Simulation summary

With r²SCAN, we obtain for NbRu2Al in Fm-3m an average volume per atom of 15 Å³/atom. Experimentally, it has a volume of 14.43 Å³/atom (diffraction).

With PBE, we obtain for AgNiSn₂ in P3̄m1 an average volume per atom of 20 Å³/atom.